Calculated properties

r2SCAN0 run on YFe3 [R-3m] finished: volume = 17.1 Å³/atom
hybrid DFT (HSE06) run on antifluorite Mg2Pb finished: volume = 26.6 Å³/atom [experimental value: volume = 26.62 Å³/atom (diffraction)]
vdW-DF3-opt2 run on RbCuZrS3 [Cmcm] finished: volume = 22.1 Å³/atom
PBE0 run on Ba3ThSe7 [Imm2] finished: volume = 31.9 Å³/atom
optB88-vdW run on chalcanthite (CuSO4·5H2O) finished: volume = 8.6 Å³/atom [experimental value: volume = 8.54 Å³/atom (100 K, diffraction)]
optB88-vdW run on TbScO3 [Pnma] finished: volume = 12.4 Å³/atom [experimental value: volume = 12.39 Å³/atom (diffraction)]
r2SCAN+D3 run on NbSe3 [P21/m] finished: volume = 21.6 Å³/atom [experimental value: volume = 21.24 Å³/atom (diffraction)]
PET-OMat (a learned potential that was trained on PBE), at its own relaxed structure and not DFT's run on ZnSe finished: volume = 23.6 Å³/atom [experimental value: volume = 22.76 Å³/atom (diffraction)]
rev-vdW-DF2 run on C54 TiSi2 [Fddd] finished: volume = 14.1 Å³/atom [experimental value: volume = 14.14 Å³/atom (diffraction)]
DFT (r2SCAN) run on spodumene (LiAlSi2O6) finished: volume = 9.7 Å³/atom [experimental value: volume = 9.74 Å³/atom (diffraction)]
DFT (LDA) run on Cu3Au-type HfRh3 finished: volume = 14.4 Å³/atom [experimental value: volume = 14.96 Å³/atom (diffraction)]
rVV10 run on double hexagonal close-packed La finished: volume = 37.9 Å³/atom [experimental value: volume = 37.42 Å³/atom (diffraction)]
PET-OMATPES (a learned potential that was trained on r2SCAN), at its own relaxed structure and not DFT's run on α-GeSe [Pnma] finished: volume = 24.6 Å³/atom [experimental value: volume = 22.91 Å³/atom (diffraction)]
BEEF-vdW run on FeGe2 [I4/mcm] finished: volume = 14.7 Å³/atom
r2SCAN0 run on MnV2O4 [Fd-3m] finished: volume = 10.9 Å³/atom [experimental value: volume = 11.04 Å³/atom (diffraction)]
SCAN run on α-BiB3O6 [C2] finished: volume = 11.2 Å³/atom [experimental value: volume = 11.13 Å³/atom (diffraction)]
PBE0 run on UB4 [P4/mbm] finished: volume = 10.1 Å³/atom [experimental value: volume = 9.96 Å³/atom (diffraction)]
r2SCAN-L run on zinc-blende ZnS [F-43m] finished: volume = 19.7 Å³/atom [experimental value: volume = 20.51 Å³/atom (diffraction)]
revPBE+D3 run on CoS2 [Pa-3] finished: volume = 13.2 Å³/atom [experimental value: volume = 14.16 Å³/atom (295 K, diffraction)]
RPBE run on NiB [Cmcm] finished: volume = 8.3 Å³/atom [experimental value: volume = 8.02 Å³/atom (diffraction)]
vdW-DF-cx run on chalcopyrite CdSnAs2 [I-42d] finished: volume = 28.1 Å³/atom
hybrid DFT (HSE06) run on Cs5P5Se12 [P-4] finished: volume = 35.9 Å³/atom [experimental value: volume = 33.46 Å³/atom (292 K, diffraction)]
LAK run on calcite-type FeBO3 finished: volume = 9.2 Å³/atom [experimental value: volume = 8.95 Å³/atom (diffraction)]
DFT (PBEsol) run on Na2CdSnS4 [C2] finished: volume = 26.3 Å³/atom